Computed values

CuCrS<sub>2</sub> in No. 160 ((0001) in-plane biaxial strain of +3%) was studied in DFT-PBEsol (remark: doubtful: the gap is so narrow that the bands may be crossed or inverted), where its computed band gap equals 0.1 eV. Experimentally, CuCrS2 (R3m) has a band gap of 0.83 eV (nanostructure, UV-vis-NIR absorption).